Computed values

[r2SCAN] TaSi₄C₅ in P3m1, no. 156, -1.5% biaxial strain parallel to (0001): cell parameter a = 3.091 Å, c = 13.14 Å, mass density = 5.396 g/cc, avg. NN distance r_NN = 1.895 Å, minimum first-shell distance around Ta = 2.024 Å, distance from tantalum to the furthest atom in its first coordination sphere = 2.164 Å
[PBEsol] hexagonal La₂O₂S: cell parameter a = 4.016 Å, c = 6.872 Å, mass density = 5.916 g/cc, avg. NN distance r_NN = 2.520 Å, minimum first-shell distance around S = 3.011 Å, distance from sulfur to the furthest atom in its first coordination sphere = 3.011 Å; vs measured: a = 4.04, c = 6.89 Å (Ce2O2S type), density = 5.81 g/cm³ (hexagonal)
[PBE] KCu₂NbSe₄ in Ama2, no. 40, at 4 GPa: cell parameter a = 7.404 Å, unit-cell parameter b = 18.15 Å, c = 5.577 Å, mass density = 5.096 g/cc, avg. NN distance r_NN = 2.512 Å, minimum first-shell distance around Cu = 2.406 Å; vs measured: KCu2NbSe4 (Ama2): a = 7.645, b = 18.791, c = 5.663 Å (diffraction, on the paper's own axes)
[PBE+D3(BJ)] VPtSSe3 in P3m1, +1.6% biaxial strain in the (0001) plane: cell parameter a = 3.613 Å, c = 10.36 Å, mass density = 7.300 g/cc, avg. NN distance r_NN = 2.484 Å, minimum first-shell distance around Pt = 2.413 Å, distance from platinum to the furthest atom in its first coordination sphere = 2.486 Å
[PBE] GeSn3O4 in P4mm, at 3 GPa: cell parameter a = 5.327 Å, c = 4.607 Å, mass density = 6.259 g/cc, avg. NN distance r_NN = 2.144 Å, average nearest-neighbor distance at the 4-coordinate Ge site = 2.088 Å
[PBEsol] In2TeS in Ima2: cell parameter a = 6.741 Å, unit-cell parameter b = 8.129 Å, c = 8.093 Å, mass density = 5.831 g/cc, avg. NN distance r_NN = 2.796 Å, minimum first-shell distance around Te = 2.820 Å
[PBEsol] InGa₂AlSe₆ in R3, no. 146: cell parameter a = 6.573 Å, c = 17.68 Å, mass density = 5.685 g/cc, avg. NN distance r_NN = 2.550 Å, minimum first-shell distance around Se = 2.530 Å, distance from selenium to the furthest atom in its first coordination sphere = 2.801 Å
[PBEsol] α-Cr₂O₃, -2% biaxial strain parallel to (0001): cell parameter a = 4.757 Å, c = 14.04 Å, mass density = 5.502 g/cc, avg. NN distance r_NN = 1.928 Å, minimum first-shell distance around Cr = 1.928 Å, distance from chromium to the furthest atom in its first coordination sphere = 1.994 Å; vs measured: unstrained Cr2O3 (R-3c): density = 5.21 g/cm³ (specific gravity); unstrained Cr2O3 (hexagonal, R-3c): a = 4.954 Å
[PBEsol] V₃Mn₃Sn₂ in Pm, no. 6, +2% axial strain in the [010] direction (remark: doubtful): cell parameter a = 5.318 Å, unit-cell parameter b = 4.348 Å, c = 5.390 Å, mass density = 8.149 g/cc, avg. NN distance r_NN = 2.413 Å, minimum first-shell distance around V = 2.261 Å
[PBEsol] NbVN2 in P4/mmm: cell parameter a = 3.012 Å, c = 4.235 Å, mass density = 7.429 g/cc, avg. NN distance r_NN = 2.118 Å
[PBE] TiNbCo₄Al₂ in P-4m2, no. 115, +0.5% biaxial strain parallel to (001): cell parameter a = 3.582 Å, c = 8.065 Å, mass density = 6.907 g/cc, avg. NN distance r_NN = 2.533 Å, minimum first-shell distance around Co = 2.533 Å, distance from cobalt to the furthest atom in its first coordination sphere = 2.730 Å
[PBE+D3(BJ)] Mo₃ReS₄Se₄ in P3m1, no. 156: cell parameter a = 3.199 Å, c = 24.70 Å, mass density = 6.965 g/cc, avg. NN distance r_NN = 2.440 Å, minimum first-shell distance around S = 2.367 Å, distance from sulfur to the furthest atom in its first coordination sphere = 2.405 Å
[PBEsol] LaGdO₃ in P3m1, no. 156: cell parameter a = 3.810 Å, c = 5.931 Å, mass density = 7.662 g/cc, avg. NN distance r_NN = 2.335 Å
[PBE+U] GdRhB2 in Pnma: cell parameter a = 6.026 Å, unit-cell parameter b = 5.399 Å, c = 6.367 Å
[PBE+U] RbBe3FeF9 in P1: cell parameter a = 6.814 Å, unit-cell parameter b = 6.826 Å, c = 9.914 Å
[LDA] NbP in I4₁md, no. 109: cell parameter a = 3.303 Å, c = 11.23 Å, mass density = 6.716 g/cc, avg. NN distance r_NN = 2.506 Å; vs measured: a = 3.335, c = 11.379 Å (non-centrosymmetric tetragonal, 300 K, powder XRD), density = 6.5 g/cm³ (tetragonal, 298 K)
[PBE] Bi₂FeAlO₆ in R3, no. 146, -0.75% biaxial strain parallel to (0001): cell parameter a = 5.498 Å, c = 13.91 Å, mass density = 8.166 g/cc, avg. NN distance r_NN = 2.002 Å, minimum first-shell distance around O = 1.890 Å, distance from oxygen to the furthest atom in its first coordination sphere = 2.001 Å
[PBEsol] GeSi₃ in Pmn2₁, no. 31, +0.75% biaxial strain parallel to (001): cell parameter a = 3.911 Å, unit-cell parameter b = 7.825 Å, c = 5.445 Å, mass density = 3.127 g/cc, avg. NN distance r_NN = 2.368 Å, minimum first-shell distance around Ge = 2.397 Å
[PBE] Li₆TaNbO₁₆ in C2, no. 5: cell parameter a = 10.01 Å, unit-cell parameter b = 5.659 Å, c = 10.01 Å, mass density = 3.588 g/cc, avg. NN distance r_NN = 1.697 Å, conventional-cell β = 111.2 degrees
[PBE] TmFe₆Au₃Al in R-3c, no. 167: cell parameter a = 7.493 Å, c = 22.79 Å
[PBEsol] 6H-SiC, -2.4% biaxial strain parallel to (11-20): cell parameter a = 3.032 Å, c = 14.74 Å, mass density = 3.348 g/cc, avg. NN distance r_NN = 1.854 Å, minimum first-shell distance around Si = 1.854 Å, distance from silicon to the furthest atom in its first coordination sphere = 1.872 Å; vs measured: unstrained SiC (6-layer polytype, P63mc): a = 3.086, c = 15.117 Å (300 K, listed as wurtzite, but c matches 6H); unstrained SiC (6H, P63mc): density = 3.21 g/cm³
[PBE+D3(BJ)] Nb₃MoS₈ in Cm, no. 8, -1.2% biaxial strain parallel to (100): cell parameter a = 11.93 Å, unit-cell parameter b = 3.225 Å, c = 11.18 Å, mass density = 4.933 g/cc, avg. NN distance r_NN = 2.428 Å, minimum first-shell distance around Nb = 2.407 Å
[PBEsol] MnZn3 in P63/mmc: cell parameter a = 5.355 Å, c = 4.264 Å, mass density = 7.874 g/cc, avg. NN distance r_NN = 2.624 Å, minimum first-shell distance around Mn = 2.624 Å, distance from manganese to the furthest atom in its first coordination sphere = 2.678 Å; vs measured: a = 2.75 Å (ε', Ni3Sn type, hcp subcell, metastable quenched phase)
[PBEsol] Sr₃HfTi₂O₉ in Cmmm, no. 65: cell parameter a = 5.596 Å, unit-cell parameter b = 16.79 Å, c = 3.984 Å, mass density = 6.042 g/cc, avg. NN distance r_NN = 2.103 Å, minimum first-shell distance around O = 1.926 Å
[PBE] Ti₅Nb in Pmmm, no. 47, +1.2% biaxial strain parallel to (010): cell parameter a = 2.984 Å, unit-cell parameter b = 3.879 Å, c = 9.064 Å, mass density = 5.258 g/cc, avg. NN distance r_NN = 2.867 Å, minimum first-shell distance around Ti = 2.844 Å
[PBE] Hf₂Ti₃N₅ in I4/mmm, no. 139, +2.4% axial strain in the [001] direction: cell parameter a = 3.095 Å, c = 22.40 Å, mass density = 8.833 g/cc, avg. NN distance r_NN = 2.144 Å, minimum first-shell distance around N = 2.078 Å, distance from nitrogen to the furthest atom in its first coordination sphere = 2.415 Å
[PBE] HfZr2Ni3 in Amm2, +1.2% uniaxial strain along [100]: cell parameter a = 12.36 Å, unit-cell parameter b = 3.263 Å, c = 9.907 Å, mass density = 8.928 g/cc, avg. NN distance r_NN = 2.661 Å, minimum first-shell distance around Zr = 2.678 Å
[PBE] YbScSi₂ in Amm2, no. 38, +1.5% biaxial strain parallel to (100): cell parameter a = 3.722 Å, unit-cell parameter b = 4.277 Å, c = 10.54 Å, mass density = 5.426 g/cc, avg. NN distance r_NN = 2.668 Å, minimum first-shell distance around Si = 2.429 Å
[PBE] In₅PAs₂Sb₂ in R3m, no. 160, +3% biaxial strain parallel to (0001): cell parameter a = 4.604 Å, c = 53.97 Å, mass density = 5.020 g/cc, avg. NN distance r_NN = 2.711 Å, minimum first-shell distance around As = 2.675 Å, distance from arsenic to the furthest atom in its first coordination sphere = 2.774 Å
[r2SCAN+D3(BJ)] CrO₃ in Ama2, no. 40, +1% axial strain in the [100] direction: cell parameter a = 5.780 Å, unit-cell parameter b = 8.268 Å, c = 4.684 Å, mass density = 2.967 g/cc, distance from chromium to the furthest atom in its first coordination sphere = 1.754 Å, avg. transverse strain ε_T = -0.261 %; vs measured: CrO3 (Ama2): a = 5.743, b = 8.557, c = 4.789 Å (diffraction, on the paper's own axes); unstrained CrO3 (Ama2): density = 2.82 g/cm³ (single crystal, X-ray density, X-ray diffraction)
[PBE] HfZr₃C₄ in C2/m, no. 12, +1.5% biaxial strain parallel to (010): cell parameter a = 11.18 Å, unit-cell parameter b = 3.295 Å, c = 5.835 Å, mass density = 7.852 g/cc, avg. NN distance r_NN = 2.352 Å, minimum first-shell distance around Zr = 2.357 Å
[PBE] SnSi₅Ge₆ in Cm, no. 8, +1.2% axial strain in the [100] direction: cell parameter a = 13.53 Å, unit-cell parameter b = 4.029 Å, c = 11.42 Å, mass density = 4.108 g/cc, avg. NN distance r_NN = 2.449 Å, minimum first-shell distance around Sn = 2.598 Å